formula & symmetry & system & method & remark & calculated direct gap E_g,dir [eV] & observed \\
\hline
Al3GaP2Sb2 & Cm & +3% biaxial strain in (001), no Poisson relaxation & GGA-PBEsol & doubtful: the gap is so narrow that the bands may be crossed or inverted & 0.092 & - \\
AlSeCl & Pmmn & - & DFT-LDA & - & 1.380 & - \\
Cd2Pb4I11Br & Pm & on the lattice of Sr2Pb4I11Br & HSE & - & 2.618 & - \\
Zn4MgO5 & Immm & - & BEEF-vdW & - & 1.535 & Zn0.8Mg0.2O (alloy, Fm-3m): smallest direct gap = 4.73 eV (film, abstract says band gap) \\